First-principles data

When Mg4CsP3 in P4/mmm is calculated with vdW-DF3-opt1, the m_h* (harmonic average over directions) is 0.684 m_e.
We ran DFT-HSE06 on GeSb2S2Te2 in R3m and found that its theoretical E_gap is 0.15 eV.
When In2HgCdF10 in P-1 is calculated with SevenNet-0 (machine-learned potential), the lowest zone-center optical phonon frequency (negative if imaginary) is 54.35 cm^-1.
When NiMnSi4 in P4/mmm is calculated with DFT-HSE06, the D(E) averaged from about 0.2 eV below to about 0.2 eV above E_F is 0.239 states/eV per atom.
We ran DFT-PBEsol on GaAuMn in P63/mmc and found that its mean atomic volume is 15.2 Å3/atom.
When TiSnSe4 in C2/m (+1.2% biaxial strain in the (100) plane) is calculated with r2SCAN+D3(BJ), the D(E) averaged from about 0.2 eV below to about 0.2 eV above E_F is 0.260 states/eV per atom, the strain energy is 1.951 meV atom⁻¹ and the mean in-plane stress σ_∥ (positive = tensile) is 1.164 GPa.
We ran MACE-MPA-0 (machine-learned potential) on Gd2BiO2 in I4/mmm (+1% uniaxial strain along [001]) and found that its mean atomic volume is 21.3 Å3/atom.
We ran r2SCAN-L on CdZnMg2Se4 in Cm and found that its effective mass of electrons is 0.17 m_e.
When B2NP in Pmn21 is calculated with MACE-MPA-0 (machine-learned potential), the Debye temperature Θ_D from the average sound velocity is 876.4 K.
When NbTiZrN3 in Imm2 is calculated with AM05, the D(E) averaged from about 0.2 eV below to about 0.2 eV above E_F is 0.387 states/eV per atom.
When CsZnBiF6 in P312 is calculated with PET-MAD-S 1.6 (machine-learned potential), the heat of formation is -2.68 eV per atom.
When CoMn2Ge in F-43m (+1.5% uniaxial strain parallel to [001]) is calculated with MS-PBEl, the net spin moment is 1.98 μ_B/atom. Measurements on unstrained CoMn2Ge (F-43m) find a saturation moment per atom of 0.7475 μB (polycrystal, 5 K, SQUID).